Simulation summary

Crystal, Space group, Case, experiment, Functional, Remark, Volume per atom [Å³ per atom]
C8H14O6S2, "P-1, no. 2", -, "volume = 9.25 Å³/atom (120 K, diffraction)", HSE06+D3, -, 9
Mo4IrRhCu2, P4/mmm, -, -, r2SCAN meta-GGA, -, 14
coesite (SiO2), -, ε_biax = +1% in the (100) plane, unstrained SiO2 (C2/c): volume = 11.38 Å³/atom (diffraction), non-SCC DFTB (tight binding), -, 11
Cd2SnO4, "C2/m, no. 12", -, Cd2SnO4 (Pbam): volume = 12.51 Å³/atom (diffraction), r2SCAN meta-GGA, -, 13
Sc5HfN5, "C2/m, no. 12", under an applied pressure of 9 GPa, -, MACE-MPA-0 (machine-learned potential), -, 12
La4Pb2O, I4/mmm, -, -, r2SCAN meta-GGA, -, 30
Hf2FeIn, "P4/mmm, no. 123", -, -, HSE12, -, 19
Ta2Nb2VC5, "R3m, no. 160", ε_biax = +1.5% in the (0001) plane, -, MACE-MPA-0 (machine-learned potential), -, 11
C3H5N5, "P21/c, no. 14", -, "volume = 9.31 Å³/atom (295 K, diffraction)", DFT-LDA, doubtful: it relaxed to a cell whose proportions differ from the given one's by over 8%, 8
IrAl2, "Fm-3m, no. 225", uniaxial [111] strain of -2%, -, GGA-PBEsol, -, 17
VMo8, "I4/mmm, no. 139", -, -, PET-OMAD-S (machine-learned potential), -, 15
4Hb-TaS2, -, uniaxial [1-100] strain of +3%, unstrained TaS2 (Fmm2): volume = 35.06 Å³/atom (diffraction), r2SCAN+D3(BJ), -, 20
KMgBiF6, "P312, no. 149", under an applied pressure of 3 GPa, -, r2SCAN meta-GGA, -, 16
β-HgS, F-43m, -3.6% uniaxial strain along [111], unstrained HgS (F-43m): volume = 25.05 Å³/atom (diffraction), GGA-PBEsol, -, 25
NaBaLaBr6, "P3, no. 143", -, -, mBEEF, -, 32
Pd6IrPt, P4/mmm, -, -, GGA-PBEsol, -, 14
TaMo3, Immm, +2% uniaxial strain along [001], -, PET-OMAD-S (machine-learned potential), -, 16
4H-Ge, "P63/mmc, no. 194", -, "Ge (Fd-3m): volume = 22.64 Å³/atom (298 K, diffraction)", r2SCAN meta-GGA, -, 23
Y2CuZn4Ga3, "P-4m2, no. 115", -, -, r2SCAN+SOC, -, 18
NbZr2C2, "Immm, no. 71", -, -, r2SCAN meta-GGA, -, 15
NbPd2Al, P63/mmc, -, -, r2SCAN meta-GGA, -, 16
Ni12AlAs3, "P4/mmm, no. 123", -, -, GGA-PBEsol, -, 11
GaAl4P4Bi, R3m, -, -, r2SCAN meta-GGA, -, 22
monoclinic Cu2SiS3, -, -, -, GGA-PBEsol, -, 17